## As1 Cu1 Na2 (space group Cmcm), (100) surface plane
r2SCAN+rVV10 results
VBM depth below vacuum: 2.40 eV

## SrV2O5 (space group Pmmn)
DFT-r2SCAN results
bulk modulus: 71 GPa
elastic shear modulus: 46 GPa
elastic modulus (E): 113 GPa

## Co3InC (space group Pm-3m)
r2SCAN+DMFT at 600 K with a fixed double counting results
percentage of magnetic-ion-derived states at the poorer edge of the DMFT gap Eg, reported as 0 if Eg is zero or set by a wide band: 0.00 %
mean persistent Co moment (DMFT): 0.26 μB

## Be1 La3 Si3 (space group Imm2)
DFT-r2SCAN results
remark: the magnetic order is undecided
total magnetic moment per atom: 0.00 μ_B/atom

## ordered V₃Sn₀.₅Si₀.₅ (space group Pm-3)
DFT-r2SCAN results
crystal density: 6.75 g/cm3
decomposition energy ΔEd (compound minus competing phases): 48 meV/atom
atomization energy per atom: 4.77 eV atom⁻¹
D(EF): 1.05 per eV per atom

## Ti3Mo3B4 (space group Amm2), (113) surface
DFT-r2SCAN results
surface energy: 3.23 J/m2

## spinel MgV2O4 (space group Fd-3m)
DFT-r2SCAN results
remark: the magnetic order is undecided
largest site-resolved magnetic moment: 1.47 μB
magnetization: 0.00 T
measured: ordered moment 0.47 μB (for V, the component along c, at a low temperature, by neutron diffraction, on a single crystal)

## tetradymite (Bi₂Te₂S)
rev-vdW-DF2 results
ΔHf: -0.30 eV atom⁻¹